DFT results

Crystal  Space group  Theory  Result  experiment
Ca₂MgRh₄Sb₃  P4̄m2, tetragonal  r2SCAN  ρ × λ (worst axis) 25.7 ×10⁻¹⁶ Ω m²  -
UBC  Cmcm  r2SCAN  Fermi-level DOS projected onto U 6d orbitals (per eV per U atom) 0.20; Fermi-level DOS projected onto U 5f orbitals (per eV per U atom) 1.85; Fermi-level DOS projected onto B 2p orbitals (per eV per B atom) 0.060; Fermi-level DOS projected onto C 2p orbitals (per eV per C atom) 0.035  -
B2 CuPd  Pm3̄m, cubic  r2SCAN  mean atomic volume 13.2 Å3/atom  volume = 13.34 Å³/atom (diffraction)
PbCuAsS3  Pmn21  r2SCAN  B/G 1.79; speed of sound (longitudinal) 3.19 km/s; transverse sound velocity 1.80 km/s; average elastic wave velocity vm 2.01 km/s; T_Debye 209 K; minimum lattice thermal conductivity κ_min 0.47 W/m-K  -
NiRh4Al3  P4/mmm  r2SCAN  Rh–Al nearest-neighbor distance 2.56 angstrom; Ni–Rh nearest-neighbor distance 2.57 angstrom  -
Cl₈K₂Pb  C2/m, monoclinic  r2SCAN+rVV10 shifted to the HSE06 gap  refractive index along the b axis at 589 nm 1.73; 589 nm refractive index for polarization 32° off the c-axis 1.74; refractive index at 589 nm for light polarized at 58° to a 2.05  -
MgGaSn  P-1  r2SCAN  average Mg Bader charge 1.53 e; average Ga Bader charge -0.90 e; average Sn Bader charge -0.63 e  -
Co₆FeGe  P6̄m2, hexagonal  r2SCAN  Js 1.66 T; degree of spin polarisation at the Fermi energy -70 %  -
C₂I₂O₂Re  R3̄, rhombohedral  r2SCAN+rVV10  C15 -0.8 GPa  -
In₂Pd₈S  P4/mmm, tetragonal  r2SCAN  n(S 3p) per atom summed over filled states 4.4; band center ε_3p − EF of occupied S states -6.01 eV  -
Cl₈NaPb₂Sc  P2/m, monoclinic  r2SCAN+rVV10  effective electron mass at 5° to the [101] direction 0.80 m_e; effective electron mass at 2° to the [101̄] direction 1.7 m_e; b-axis electron effective mass 5.9 m_e  -
LaSi₃Ta  P6₃/mmc, hexagonal  r2SCAN  n(La 5d) per atom summed over filled states 2.2; band center ε_5d − EF of occupied La states -3.46 eV; n(La 4f) per atom summed over filled states 0.2; band center ε_4f − EF of occupied La states -1.62 eV; n(Ta 5d) per atom summed over filled states 4.2; band center ε_5d − EF of occupied Ta states -2.55 eV  -
Li2CaHgCl6  R3  r2SCAN  valence-band separation Ev1 − Ev2 0.00 eV  -
Mn₂ZrF₈·6H₂O  C2/c, monoclinic  r2SCAN+U+rVV10 shifted to the HSE06 gap  photon energy at which the direct absorption coefficient reaches 1 μm⁻¹ 5.54 eV; calculated onset–gap separation (E_onset − E_gap) 0.02 eV; photon energy at which the direct absorption coefficient reaches 10 μm⁻¹ 8.73 eV; direct optical absorption coefficient α at λ = 589 nm 0.00 per μm; ideal solar cell efficiency η (thickness L = 0.5 μm, direct absorption) 0.0 %  -
Bi2CuTiS5  Cmc21  r2SCAN+rVV10  Cu–S nearest-neighbor distance 2.25 angstrom; Ti–S nearest-neighbor distance 2.32 angstrom; Bi–S nearest-neighbor distance 2.67 angstrom  -
Pd₂TaTi  P4/mmm, tetragonal  r2SCAN  ρ × λ (worst axis) 11.8 ×10⁻¹⁶ Ω m²  -
CoFe₄V₅  P4/mmm, tetragonal  r2SCAN  optical dielectric constant (real part, 633 nm) 6.0; imaginary part of the dielectric constant at a wavelength of 633 nm 20  -
NiRuV₆  Pm3̄, cubic  r2SCAN  optical dielectric constant (real part, 633 nm) -11; imaginary part of the dielectric constant at a wavelength of 633 nm 35  -
CuGaTi₆  P4/mmm, tetragonal  r2SCAN  DOS(EF) 0.89 per eV per atom  -
Pb3FeF9·H2O  P-1  HSE06  calculated Eg^dir 4.15 eV; calculated band gap with SOC 4.08 eV  -
InMgPt₂Sr  I4̄m2, tetragonal  r2SCAN  L* value 76; CIELAB a* 5; b* coordinate in CIELAB colour space 3; CIE 1976 a,b chroma 6  -
BaZnMn2F8  P2/m  r2SCAN+U  Weiss temperature θW -20 K  -
Rb2Rh(IO3)6  R-3  r2SCAN  energy above the convex hull 0.0 meV/atom; cohesive energy of the solid 3.04 eV atom⁻¹; theoretical density 5.08 g/cm³; heat of formation with spin-orbit effects included -0.596 eV atom⁻¹  -
Cu6MgOF11  P1  r2SCAN+U  mean atomic volume 11.5 Å3/atom  -
AsLaPt₃  P4/nmm, tetragonal  r2SCAN  n(As 4s) per atom summed over filled states 1.5; band center ε_4s − EF of occupied As states -12.58 eV; n(As 4p) per atom summed over filled states 3.5; band center ε_4p − EF of occupied As states -5.06 eV  -
AgAsSe₂  P4mm, tetragonal  r2SCAN  L* value 81; CIELAB a* 0.00; b* coordinate in CIELAB colour space 6; CIE 1976 a,b chroma 6  -
PtS₄Sn  P2/m, monoclinic  r2SCAN+rVV10 shifted to the HSE06 gap  refractive index at 589 nm for light polarized nearly perpendicular to the ab plane 3.39; refractive index at 589 nm for light polarized at 4° to a 3.61; refractive index along the b axis at 589 nm 3.82  -
Tl2TiBr6  P21/c  r2SCAN+rVV10  formation energy -1.21 eV atom⁻¹  -
BeFr₂Se₂  C2/m, monoclinic  r2SCAN+rVV10  calculated Eg^dir 2.19 eV; calculated band gap with SOC 2.10 eV; calculated minimum vertical band gap in the presence of SOC 2.14 eV  -
Cl₆CuSnTl  P3̄1c, trigonal  r2SCAN+rVV10  occupied Sn 5s band centre relative to the VBM -8.71 eV; n(Sn 5p) per atom summed over filled states 1.7; n(Cl 3p) per atom summed over filled states 5.4; occupied Cl 3p band centre relative to the VBM -4.13 eV  -
Cs₂O₁₂Te₃Zr  R3̄m, rhombohedral  HSE06  calculated Eg^dir 3.99 eV; calculated band gap with SOC 3.52 eV; calculated minimum vertical band gap in the presence of SOC 4.00 eV  -
CsCeSiSe4  P212121  r2SCAN+rVV10  m(Ce) 1.01 μB  -